1. TaS2H [R3m]: HSE06+D3(BJ) computed widest gap near the Fermi level 2.727 eV, computed gap between filled and empty levels 2.727 eV
2. In4Al3As7 [Imm2], S substituting for As (next to 3 Al and 1 In), 1 in 14: HSE06 computed widest gap near the Fermi level 0.725 eV, computed gap between filled and empty levels 0.000 eV
3. In3Ga5P2As6 [Cm], selenium-for-arsenic substitution (Se_As) (site 2 of 6), site fraction 1/18: HSE06 computed widest gap near the Fermi level 0.334 eV, computed gap between filled and empty levels 0.000 eV
4. silver antimony sulfide (AgSbS2) [P-1]: M05-2X computed widest gap near the Fermi level 4.596 eV, computed gap between filled and empty levels 4.596 eV [experiment: AgSbS2 (miargyrite, monoclinic, Cc): band gap 1.72 eV (powder, diffuse reflectance spectroscopy)]
5. Rb2NaTlF6 [Fm-3m]: TM computed widest gap near the Fermi level 3.903 eV, computed gap between filled and empty levels 3.903 eV
6. SrW2O6 [C2/m], neutral tungsten vacancy (V_W), supercell of 27 atoms: GW (G0W0@r2SCAN) computed widest gap near the Fermi level 5.773 eV, computed gap between filled and empty levels 5.773 eV
7. SrHOBr [C2/m], S substituting for O, 1 in 8: DD-RSH-CAM computed widest gap near the Fermi level 6.861 eV, computed gap between filled and empty levels 6.861 eV
8. CdZn2S3 [R3m]: HSE06 computed widest gap near the Fermi level 2.657 eV, computed gap between filled and empty levels 2.657 eV
9. MnRh2S4 [I41/amd]: HSE06 computed widest gap near the Fermi level 1.933 eV, computed gap between filled and empty levels 1.933 eV, largest spin moment on one atom 4.420 μB
10. Ga3Al3P5Sb [Cm], neutral P vacancy (site 2 of 5), 36-atom cell: HSE06 computed widest gap near the Fermi level 0.403 eV, computed gap between filled and empty levels 0.000 eV
11. Ba2LaNbO6 [I4/m], neutral oxygen vacancy (V_O) (6-fold site), supercell of 40 atoms: HSE06 computed widest gap near the Fermi level 2.926 eV, computed gap between filled and empty levels 0.000 eV, largest spin moment on one atom 0.184 μB
12. ferroelectric LN, ruthenium-for-niobium substitution (Ru_Nb), site fraction 1/8: DSH computed widest gap near the Fermi level 4.186 eV, computed gap between filled and empty levels 4.186 eV, net spin moment of the cell 3 μB, largest spin moment on one atom 1.874 μB [experiment: LiNbO3 (R3c): optical gap 3.9 eV (single crystal, 298 K, approximate, absorption edge near 320 nm, undoped, unreduced)]